Simulation summary

Li₃AsO₄ (P-43n, no. 218), -1.5% (001) biaxial strain | r2SCAN | average volume per atom 10.0 Å³/atom
ZnBa₂O₃ (Immm, no. 71), +2% strain applied along the [100] axis | r2SCAN | average volume per atom 17.8 Å³/atom [experiment: unstrained ZnBa2O3 (C2/c): volume = 17.36 Å³/atom (diffraction)]
W₂VSi₆ (Immm, no. 71), +0.8% strain applied along the [100] axis | MACE-MPA-0 (machine-learned potential) | average volume per atom 13.4 Å³/atom
SnZnNa₂Se₄ (I-42m, no. 121), under 2 GPa pressure | WC | average volume per atom 22.1 Å³/atom